Formula; Space group; Case; Theory; Remark; Result; measured
rhombohedral BiFeO3; R3c; -1% biaxial strain in the (11-20) plane; DFT-PBEsol; -; net magnetic moment μ 0.00 Bohr magnetons per atom; BiFeO3 (perovskite): saturation moment per atom = 0.01 μB (in a saturating field, 5 K, weak ferromagnetism of canted antiferromagnet, epitaxial film, SQUID magnetometry)
SrB2PtO6; R-3; -; DFT-PBEsol; -; "lowest Γ-point phonon frequency excluding acoustic modes (imaginary reported as negative) 119.8 cm-1; one-third of the trace of the high-frequency dielectric tensor 4.520; isotropically averaged refractive index n(λ → ∞) 2.126; optical anisotropy Δn (n_e − n_o) -0.428"; -
Ti₃Nb₂V₂N₇; No. 160; at 10 GPa; LAK; -; average DOS within approximately ±0.4 eV of the Fermi level 0.540 states/eV per atom; -
Zn2Hg2SeTe3; Cm; -; MACE-MPA-0 (machine-learned potential); -; average volume per atom 31.8 Å3/atom; -
Ba₂SnTe₃; No. 15; +1.5% biaxial strain in the (001) plane, other dimensions held; AM05; -; directional harmonic mean hole mass ⟨1/m_h*⟩⁻¹ 1.116 mₑ; -
RuCo₂CuAl₄; No. 139; +1.5% biaxial strain in the (001) plane; PET-OMat-S (machine-learned potential); -; "ΔE vs. the undeformed cell 3.073 meV atom⁻¹; mean in-plane stress (negative in compression) 2.522 GPa"; -
strontium aluminum tantalate (Sr₂AlTaO₆); No. 123; P4/mmm order with 33% unlike pairs; DFT-r2SCAN; -; "median optical transition energy E_med 9.482 eV; energy per atom referenced to the Fm-3m atomic arrangement 59.96 meV atom⁻¹"; -
Co₂NiAl; No. 225; +1.6% uniaxial strain along [111], other dimensions held; SCAN; -; "average DOS within approximately ±0.2 eV of the Fermi level 0.388 states/eV per atom; average Fermi velocity 4.409 10⁵ m/s; spin polarization P close to the Fermi level 1.75 %; largest single-site spin moment (m_max) 1.259 μ_B; ΔE vs. the undeformed cell 3.247 meV atom⁻¹; uniaxial stress (+ tensile, − compressive) 7.043 GPa"; -
Co₂Ga₂Se₅; No. 164; at 1.5 GPa; PBEsol+DMFT; -; "largest paramagnetic-state d-shell local moment at long times 0.901 μ_B; maximum instantaneous local moment of a d shell 1.570 μ_B; mass enhancement factor 3.321"; -
AgAl₂Te₄; No. 111; -; DFT-r2SCAN; -; "average DOS within approximately ±0.2 eV of the Fermi level 0.476 states/eV per atom; shear modulus (VRH average) 12.32 GPa; Young's modulus (Voigt–Reuss–Hill average) 32.75 GPa; c11 47.19 GPa; c12 33.80 GPa; c13 20.70 GPa"; -
ScV2BSi; Cmcm; -; DFT-PBE; -; net magnetic moment μ 0.00 Bohr magnetons per atom; -
Sc₄BSb₂; No. 139; -3% biaxial strain in the (100) plane; N12; -; calculated E_gap 0.00 eV; -
NaAc₂FeSe₆; No. 225; -; DFT-PBEsol; -; net magnetic moment μ 0.24 Bohr magnetons per atom; -
Ta₃MoO₈; No. 139; -; SevenNet-l3i5 (machine-learned potential); doubtful: the cell's symmetry or starting geometry may have kept it from a lower structure; average volume per atom 10.7 Å3/atom; -
PbN3Cl; P21/m; -; DFT-PBEsol; -; average volume per atom 16.6 Å3/atom; -
Fe2Pd2Ni5; C2/m; -1.5% biaxial strain in the (010) plane; PBEsol+DMFT; -; "largest paramagnetic-state d-shell local moment at long times 2.599 μ_B; maximum instantaneous local moment of a d shell 2.802 μ_B"; -
Li₃BiTe₄; No. 139; -; HSEsol; -; average DOS within approximately ±0.2 eV of the Fermi level 0.687 states/eV per atom; -
Ta2AlC; P63/mmc; at 15 GPa; DFT-r2SCAN; -; average volume per atom 13.4 Å3/atom; -
C₁₈H₁₂N₄; No. 2; +3% biaxial strain in the (001) plane; PET-OMat-S+D3(BJ) (machine-learned potential); -; average volume per atom 10.9 Å3/atom; unstrained C18H12N4 (P-1): volume = 11.19 Å³/atom (295 K, diffraction)
K₂TaNbO₆; No. 8; +2% uniaxial strain along [001], other dimensions held; r2SCAN+D3(BJ)-ATM; -; "one-third of the trace of the high-frequency dielectric tensor 4.751; isotropically averaged refractive index n(λ → ∞) 2.180"; KTa0.5Nb0.5O3 (alloy): refractive index = 2.275 (film, at 488 nm)
Y₃SiN; No. 221; on the lattice of Y3GeN; DFT-PBEsol; -; average DOS within approximately ±0.2 eV of the Fermi level 0.551 states/eV per atom; -
Ag2LiSbTe4; I-42m; -; MACE-MPA-0 (machine-learned potential); without LO-TO splitting; highest phonon wavenumber at q = 0 (without LO–TO splitting) 287 cm-1; -
LaAgSbF; No. 129; -3% uniaxial strain along [001]; DFT-r2SCAN; -; mean lateral strain ε_lat 1.000 %; -
ZrMn₄In; No. 216; spins tetrahedral; DFT-PBEsol; -; net magnetic moment μ 0.00 Bohr magnetons per atom; -
Mg₆ZnAl; No. 123; -; PET-OMAD-S (machine-learned potential); -; heat of formation 0.00 eV atom⁻¹; -
Nb2CN; P-3m1; +0.75% biaxial strain in the (10-10) plane; DFT-r2SCAN; -; "average DOS within approximately ±0.4 eV of the Fermi level 0.381 states/eV per atom; ΔE vs. the undeformed cell 2.347 meV atom⁻¹; mean in-plane stress (negative in compression) 4.778 GPa"; -
Ti₃As; No. 223; -; SOGGA; -; calculated E_gap 0.00 eV; -
Hf₂Zr₄FeSn₂; No. 38; -; MS-PBEl; -; heat of formation -0.39 eV atom⁻¹; -
CaLaRu4Ge4; P4/mmm; on the lattice of CaLaCo4Ge4; rev-vdW-DF2; -; average DOS within approximately ±0.2 eV of the Fermi level 0.686 states/eV per atom; -
hafnium zirconate (HfZrO₄); No. 88; -0.5% biaxial strain in the (001) plane; HSE06@PBE; -; calculated E_gap 6.30 eV; -
ScPS₂; No. 15; -; DFT (LDA); doubtful: it includes the strain energy of another functional's geometry; heat of formation -1.06 eV atom⁻¹; -
IrAg2CuAl4; P3m1; -; PET-OMat-S (machine-learned potential); -; average volume per atom 16.0 Å3/atom; -